Q: What does DFT (PBE) give for Ru?
A: The DOS near EF (about ±0.2 eV) is 0.844 states/eV per atom and the average vF is 6.275 10⁵ m/s.

Task: estimate the DFT (PBEsol) result for Ti2Pd3 (Cmcm) (+2.4% shear strain between [010] and [001]).
Answer: DOS near EF (about ±0.2 eV) 0.805 states/eV per atom, total energy per atom referenced to zero strain 0.487 meV atom⁻¹ and τ_shear 0.437 GPa

Q: What does DFT (PBE) give for Ta2CrMoP4 (Pm) (remark: doubtful)?
A: The DOS near EF (about ±0.2 eV) is 0.546 states/eV per atom.

Q: What does LDA (VWN) give for hexagonal Co3NiCu3Hg intermetallic (P-6m2) (fixed Co3NiCu3Zn cell)?
A: The total magnetic moment per atom is 0.57 Bohr magnetons per atom.

Task: estimate the DFT (PBE) result for hexagonal niobium ruthenium molybdenum carbide (NbRu4MoC6) (P-6m2).
Answer: volume per atom 10.2 Å³ per atom

Q: What does HSE06@PBE give for a 2D slab of Hf3Se5Te?
A: The calculated lowest direct bandgap is 2.182 eV.

Task: estimate the r2SCAN meta-GGA result for rhombohedral magnesium tin oxide (MgSnO3) (R3m) (remark: doubtful: the cell is unstable against strain in DFT).
Answer: stiffness matrix element C11 231.0 GPa, stiffness matrix element C12 111.1 GPa, stiffness matrix element C13 75.37 GPa, stiffness matrix element C33 215.7 GPa and stiffness matrix element C44 -34.48 GPa

Q: What does DFT (PBEsol) give for tetragonal tantalum niobium carbide (TaNbC2) (P4/mmm) (-0.75% biaxial strain parallel to (110))?
A: The lattice parameter a is 3.134 Å, the c-axis lattice parameter is 4.409 Å, the density ρ is 11.42 g/cm^3, the ⟨dNN⟩ is 2.204 Å, the min. C–1NN distance is 2.204 Å and the maximum first-shell bond length around carbon is 2.227 Å.

Task: estimate the r2SCAN+rVV10 result for Co3NiSiPb (P3m1).
Answer: total magnetic moment per atom 0.61 Bohr magnetons per atom

Task: estimate the HSE06 hybrid DFT result for cubic GeTe.
Answer: calculated lowest direct bandgap 0.455 eV

Task: estimate the DFT-LDA result for Cs2MoZnF6 (Fm-3m).
Answer: DOS near EF (about ±0.2 eV) 0.764 states/eV per atom, near-EF spin polarization 100 % and largest atomic spin magnetic moment 1.855 μB

Q: What does DFT (PBE) give for CrB-type ZrSi (-1.5% biaxial strain parallel to (010))?
A: The lattice parameter a is 3.718 Å, the lattice parameter b is 10.02 Å, the c-axis lattice parameter is 3.709 Å, the density ρ is 5.734 g/cm^3, the ⟨dNN⟩ is 2.572 Å and the min. Zr–1NN distance is 2.712 Å.
When ZrSi (Cmcm) is measured, a = 3.764, b = 9.917, c = 3.748 Å (diffraction, on the paper's own axes). When unstrained ZrSi (phase not stated) is measured, the density is 5.65 g/cm³ (X-ray density).

Q: What does HSE06 hybrid DFT give for orthorhombic Zr3SiO8 (Cmmm)?
A: The calculated lowest direct bandgap is 4.143 eV.

Task: estimate the DFT (PBE) result for a sheet of ReSSe.
Answer: vacuum work function 4.19 eV

Q: What does DFT (PBEsol) give for gamma-MgH2 (initially orthorhombic Pca2_1)?
A: The calculated electronic band gap is 3.41 eV.

Task: estimate the PET-OMat-S (machine-learned potential) result for grattarolaite (Fe3PO7) (R3m) (-2.25% biaxial strain parallel to (0001)) (remark: not the ground state).
Answer: lowest Γ-point phonon frequency excluding acoustic modes (imaginary reported as negative) -40.70 cm⁻¹

Q: What does HSE06@PBE give for Cs3RbCl4 (Cmmm) (-1% biaxial strain in the (001) plane)?
A: The calculated electronic band gap is 6.27 eV.

Task: estimate the DFT (PBEsol) result for tetragonal chromium tin phosphide (Cr3SnP) (P-421m) (fixed Cr3GeP cell).
Answer: DOS near EF (about ±0.2 eV) 0.650 states/eV per atom, near-EF spin polarization 38.04 % and largest atomic spin magnetic moment 1.567 μB

Q: What does PET-OMat-S (machine-learned potential) give for rhombohedral PbSiS3 (R3c) (-1% strain applied along the [0001] axis)?
A: The volume per atom is 28.7 Å³ per atom.

Q: What does r2SCAN+D3(BJ) give for tetragonal magnesium titanium oxide (MgTiO3) (P4mm)?
A: The formation energy is -3.04 eV/atom.
Experiment gives MgTiO3 (geikielite, rhombohedral, R-3) a formation enthalpy of -1573 kJ/mol (298 K).

Q: What does DFT (PBEsol) give for BaCa2As2 (Cmc21)?
A: The formation energy is -1.14 eV/atom.

Task: estimate the HSE06@PBE result for monoclinic AlB5N6 (Cm).
Answer: calculated lowest direct bandgap 7.128 eV

Task: estimate the SevenNet-l3i5 (machine-learned potential) result for orthorhombic yttrium scandium indium nitride (YSc2In2N5) (Imm2) (+0.5% strain applied along the [100] axis).
Answer: total energy per atom referenced to zero strain 0.257 meV atom⁻¹ and axial stress under uniaxial loading (tensile positive) 1.279 GPa

Task: estimate the r2SCAN meta-GGA result for rhombohedral double perovskite Ba2BiTaO6.
Answer: formation energy -2.77 eV/atom